Computed values

According to SevenNet-0 (machine-learned potential), Zr8C4O (P-4m2) (+0.5% biaxial strain in the (001) plane) has a volume of 16.1 Å³/atom. According to PET-OMat-S (machine-learned potential), La5Cd2Sn (I4/mcm) (-3.6% biaxial strain in the (001) plane) has a volume of 32.5 Å³/atom. At the MS1 level, SnS (P63mc) (at 1.5 GPa) shows a volume of 29.7 Å³/atom. When SnS (Pnma) at ambient pressure is measured, the volume is 24.31 Å³/atom (diffraction). At the SCAN level, TaAg (Pm-3m) shows a volume of 17.2 Å³/atom. According to r²SCAN+D3(BJ), MgZrO3 (P4mm) has a volume of 13.9 Å³/atom. According to HSE06, BaSr2Ag4 (Immm) has a volume of 32.1 Å³/atom. According to r²SCAN+rVV10, C2H8FN4O4P (Cc) (-1% uniaxial strain along [001]) has a volume of 8.9 Å³/atom. As measured, unstrained C2H8FN4O4P (Cc) has a volume of 9.40 Å³/atom (120 K, diffraction). At the rVV10 level, W2N3 (P63/mmc) (+2.4% uniaxial strain along [0001]) shows a volume of 11.8 Å³/atom. According to HSE06, Cs2AlGaC4O12 (P-1) has a volume of 13.5 Å³/atom. At the HSE06 level, Ti2WAl2 (C2/m) (-2.4% biaxial strain in the (001) plane) shows a volume of 15.5 Å³/atom. According to r2SCAN, Zn3Se2Te (P3m1) has a volume of 24.6 Å³/atom. At the r2SCAN level, WSiO4 (Pmmm) (Pmm2 order with 50% unlike pairs) shows a volume of 9.7 Å³/atom. At the vdW-DF2 level, AgI3 (R-3m) (at 6 GPa) shows a volume of 35.2 Å³/atom. According to PBEsol, SrTiH4 (R-3m) (at 4 GPa) has a volume of 9.9 Å³/atom. At the BEEF-vdW level, MgZn3C4N8 (R-3m) shows a volume of 11.2 Å³/atom. At the mBEEF level, pyrite-type PbO2 (Pa-3) (+1% biaxial strain in the (001) plane) shows a volume of 13.1 Å³/atom. Experimentally, unstrained PbO2 (P42/mnm) has a volume of 13.88 Å³/atom (diffraction). According to r2SCAN, V4Mo3Ir (P4/mmm) has a volume of 14.2 Å³/atom. At the PET-MAD-S 1.6 (machine-learned potential) level, W18O49 (P2/m) (-0.75% biaxial strain in the (001) plane) shows a volume of 13.0 Å³/atom. Measurements on unstrained W18O49 (P2/m) find a volume of 13.13 Å³/atom (diffraction). At the N12 level, Au3InSb2 (Cmcm) (+2% uniaxial strain along [100]) shows a volume of 23.1 Å³/atom. At the r²SCAN+D3(BJ) level, Ni2Se3S (C2/m) shows a volume of 17.2 Å³/atom. According to r2SCAN, Ti5W3CN3 (Imm2) has a volume of 12.4 Å³/atom. According to PBEsol, MnRhCoAl (F-43m) has a volume of 12.3 Å³/atom. According to PET-OMat-S+D3(BJ) (machine-learned potential), Ga5Al3TeSe7 (P3m1) has a volume of 25.2 Å³/atom. According to PBEsol, Cs4Ge2Cl4IBr3 (Amm2) has a volume of 35.5 Å³/atom. According to r²SCAN+D3(BJ)-ATM, C4H6N6O3 (C2/c) (at 1 GPa) has a volume of 8.9 Å³/atom. When C4H6N6O3 (C2/c) at ambient pressure is measured, the volume is 9.76 Å³/atom (100 K, diffraction). According to PET-OMAD-S+D3(BJ) (machine-learned potential), C2N2Te (Cmce) has a volume of 20.5 Å³/atom. According to LDA, ZrS2O6 (P-3m1) has a volume of 14.2 Å³/atom. According to AM05, Ag2CuSiO4 (I-4) has a volume of 12.8 Å³/atom. According to r2SCAN, Mg4ZnGa (P4/mmm) has a volume of 19.5 Å³/atom. According to PET-OMAD-S (machine-learned potential), Na6AsPS8 (Pm) (+1% uniaxial strain along [001]) has a volume of 26.4 Å³/atom. At the PBEsol level, V5Ru4Co (P4/mmm) (-1.5% biaxial strain in the (001) plane) shows a volume of 12.7 Å³/atom. At the r2SCAN level, GeBi2Te4 (I-4m2) shows a volume of 33.6 Å³/atom. Experiment gives GeBi2Te4 (R-3m) a volume of 29.61 Å³/atom (diffraction).